DFT results

K2HfI6 (space group C2/m) was studied in r2SCAN+rVV10, where its average volume per atom equals 40.7 A^3/atom.
α-Bi2Se3 was studied in evGW0, where its theoretical energy gap equals 0.81 eV. Measurements on it find a band gap of 0.3 eV (quintuple-layer structure, ARPES).
LiH2PO4 (space group C2) was studied in r2SCAN+rVV10, where its average volume per atom equals 9.6 A^3/atom. Experimentally, LiH2PO4 (Pna21) has a volume of 10.29 Å³/atom (diffraction).
Rb2NiH2 (space group I4/mmm) was studied in DFT-r2SCAN, where its E_f equals 0.01 eV atom⁻¹.
Within r2SCAN0, Cs2NaAl3F12 (space group P4_332) is found to have an E_f of -3.73 eV atom⁻¹.
LiRuZnSn (space group F-43m) was studied in DFT-r2SCAN, where its total magnetic moment per atom equals 0.00 μB/atom.
Within DFT-HSE06, Sr2TeI2 (space group P-3m1) is found to have a theoretical direct band gap of 4.06 eV.
YMnB (space group P4/nmm) was studied in r2SCAN+rVV10 (remark: the magnetic order is undecided), where its site magnetic moment (max.) equals 2.09 Bohr magnetons, its spontaneous magnetization equals 0.48 T, its abs((N_↑ − N_↓)/(N_↑ + N_↓)) at E_F equals 10 % and its energy change from FM to the most stable non-FM ordering equals 4 meV per magnetic atom.
tetragonal YOF was studied in PBE0, where its theoretical energy gap equals 7.42 eV. As measured, YOF (R-3m) has a band gap of 7.2 eV (powder).
Th2ONTe2 (space group Immm) was studied in DFT-HSE06, where its theoretical direct band gap equals 0.55 eV.
Within r2SCAN+rVV10, Sr2SbBr (space group R-3m) is found to have a ρ of 4.33 g cm⁻³ and a cohesive energy of 3.74 eV atom⁻¹.
Within DFT-HSE06, NaCl-type SnSe is found to have a total magnetic moment per atom of 0.00 μB/atom.